Calculated properties

GGA-PBEsol predicts that Ir2SbAsS2 (P21) has a calculated smallest direct gap of 1.519 eV. HSE06 hybrid DFT predicts that the (1 0 0) face of TiZrPbSrO6 (I-4) (11.4 Å thin film) has a calculated smallest direct gap of 3.889 eV. PBE0@PBE predicts that the (11-20) surface of ferroelectric LiTaO3 (R3c) (5.2 Å film) has a calculated smallest direct gap of 6.339 eV. In experiments on bulk LiTaO3 (R3c), the smallest direct gap is 4.9 eV (298 K). r2SCAN meta-GGA predicts that the (10-10) face of α-Li3N (15.6 Å thin film) has a calculated smallest direct gap of 1.425 eV. PBE+D3(BJ) gives the (1 0 0) face of AlGa2As2Sb (I-4m2) (6.3 Å thin film) (remark: doubtful: the gap is so narrow that the bands may be crossed or inverted) a calculated smallest direct gap of 0.580 eV. HSE06@PBE gives ZrSSe (C2/m) a calculated smallest direct gap of 1.362 eV. HSE06@PBE gives the (1 1 0) face of thortveitite-type In2Si2O7 (5.2 Å thin film) a calculated smallest direct gap of 4.048 eV. GGA-PBE gives the (11-20) face of SnMgN2 (R3m) (6.7 Å thin film) a calculated smallest direct gap of 0.458 eV. Experiment gives bulk SnMgN2 (alloy, Fm-3m) a band gap of 2.3 eV.